Simulation summary

Formula  Space group  Theory  Formation enthalpy [eV per atom]  measured
LuBi(BO3)2  R-3  DFT (r2SCAN)  -2.65  -
Ca₂Zn₂Al intermetallic  Immm  DFT (r2SCAN)  -0.33  -
CSc₄SeTe₂  P2/m  DFT (r2SCAN)  -1.31  -
IK₃O₅  P4/nmm  DFT (r2SCAN)  -1.24  -
cesium iridium phosphide (CsIrP)  P4/nmm  r2SCAN+rVV10  -0.64  -
potassium sodium osmium oxide (K₃NaOs₂O₉)  P6₃/mmc  DFT (r2SCAN)  -1.54  -
Sc₂ZrCo intermetallic  Imm2  DFT (r2SCAN)  -0.11  -
titanium gallium tin nitride (Ti₄GaSnN₂)  P-6m2  DFT (r2SCAN)  -1.23  -
cesium beryllium neptunium telluride (CsBeNpTe₃)  P2₁/m  r2SCAN+rVV10  -1.06  -
hafnium molybdenum antimonide (Hf₂MoSb)  P4/mmm  DFT (r2SCAN)  -0.34  -
C12H17ClN4O  P-1  r2SCAN+rVV10  -0.17  -
PdAu3  Pmmn  DFT (r2SCAN)  -0.08  PdAu3 (alloy, Fm-3m): formation enthalpy -32 kJ/mol (298 K, direct reaction calorimetry)
Ni₆CuZn₂ intermetallic  C2/m  DFT (r2SCAN)  -0.09  -
GaOSeTl  Pca2₁  r2SCAN+rVV10  -1.17  -
Pt₂NiIn intermetallic  P4/mmm  DFT (r2SCAN)  -0.36  -
C₁₂H₁₆CaK₂N₁₂O₁₆  C2/m  r2SCAN+rVV10  -0.95  -
La2Co3Ga  Fmmm  DFT (r2SCAN)  -0.11  -
Y₃AgIn₂ intermetallic  P-3m1  DFT (r2SCAN)  -0.53  -
ScZr₃Pd₁₂ intermetallic  P4/mmm  DFT (r2SCAN)  -0.87  -
rubidium praseodymium holmium selenide (Rb₄PrHo₃Se₈)  R-3m  r2SCAN+rVV10  -2.03  -
strontium platinum gallium germanide (SrPt₂GaGe)  P4/nmm  DFT (r2SCAN)  -0.90  -
C₁₄H₂₆N₂O₁₀  P1  r2SCAN+rVV10  -0.53  -
Au₂BaGeSe₂Te₂  C2  r2SCAN+rVV10  -0.66  -
C₁₀H₁₂CdN₄O₄  P-1  r2SCAN+rVV10  -0.34  -
rhodium indium carbide (Rh₃InC)  Pm-3m  DFT (r2SCAN)  -0.20  -
Ba₂InGa₃Sn₄ intermetallic  P-4m2  DFT (r2SCAN)  -0.42  -
LiPbCrCl6  P-31c  r2SCAN+U  -1.52  -
Sc2Si  P4/nmm  DFT (r2SCAN)  -0.65  -
C₇H₄Cl₂N₄  P2₁/c  r2SCAN+rVV10  0.08  -
SrPd₂Al intermetallic  Pmmn  DFT (r2SCAN)  -0.79  -
indium tantalum iodide (InTaI₆)  C2/m  r2SCAN+rVV10  -0.50  -
BCRh₆Y₂  Fm-3m  DFT (r2SCAN)  -0.70  -